{"compound": "ordered In₀.₅Ga₀.₅N", "space_group": "P3m1", "system": "(0001)-plane biaxial strain: -1%", "method": "PBEsol", "calculated bandgap [eV]": 0.3, "experiment": "In0.5Ga0.5N (alloy, wurtzite, P63mc): band gap = 1.75 eV (film, 295 K, optical absorption)"}
{"compound": "CoNi3Si4", "space_group": "Pm", "system": "on the lattice of PtNi3Si4", "method": "r2SCAN+rVV10", "DOS within ~0.2 eV of EF [states/eV per atom]": 0.290}
{"compound": "ordered Ta₀.₅Nb₀.₅Co₃", "space_group": "P4/mmm", "system": "(001)-plane biaxial strain: +0.8%", "method": "PBEsol", "unit-cell parameter a [Å]": 5.122, "cell parameter along the c axis [Å]": 3.568, "density [g/cm3]": 11.13, "average nearest-neighbor distance [Å]": 2.540, "shortest center-to-vertex distance in the Nb coordination polyhedron [Å]": 2.539, "longest Nb bond length in the first coordination shell [Å]": 2.561}
{"compound": "monoclinic NaOH", "space_group": "P21/m", "system": "+2% biaxial strain in the (001) plane, other dimensions held", "method": "PET-MAD-S 1.6 (machine-learned potential)", "energy relative to the unstrained structure [meV/atom]": 2.701, "⟨σ∥⟩ (tension positive) [GPa]": 2.013}
{"compound": "C₄Ge₄Si₅Sn₃", "space_group": "Pm", "method": "PET-OMat-S (machine-learned potential)", "enthalpy of formation [eV/atom]": 0.4}
{"compound": "ZrN (zirconium nitride)", "space_group": "P6₃/mmc", "system": "-0.5% [0001] uniaxial strain", "method": "r2SCAN", "DOS within ~0.2 eV of EF [states/eV per atom]": 0.256, "energy relative to the unstrained structure [meV/atom]": 0.474, "uniaxial stress σ (positive in tension) [GPa]": -2.521}
{"compound": "HfVO₄ (hafnium vanadium oxide)", "space_group": "Pmn2₁", "method": "r2SCAN+rVV10", "remark": "doubtful: it includes the strain energy of another functional's geometry", "E − E(I-4m2) [meV/atom]": -24.62}
{"compound": "C₅Si₄Ta", "space_group": "R3m", "method": "PBE", "DOS within ~0.2 eV of EF [states/eV per atom]": 0.244}
{"compound": "AgAsAuK₄Sb", "space_group": "Cm", "system": "(001)-plane biaxial strain: +1.5%", "method": "PBEsol", "volume per atom [Å^3/atom]": 31}
{"compound": "AsHg₃ISe₄", "system": "2D sheet, isotropic in-plane strain of +1%", "method": "HSE06@PBE", "calculated bandgap [eV]": 2.7}
{"compound": "Cd4Te3Se", "space_group": "Pm-3m", "method": "PBEsol", "bulk modulus B0 [GPa]": 59}
{"compound": "Bi-Cu-Sn compound Bi₂CuSn", "space_group": "C2/m", "system": "external pressure of 0.5 GPa", "method": "LDA", "DOS within ~0.2 eV of EF [states/eV per atom]": 0.535, "mean carrier speed at the Fermi energy [10⁵ m/s]": 9.271}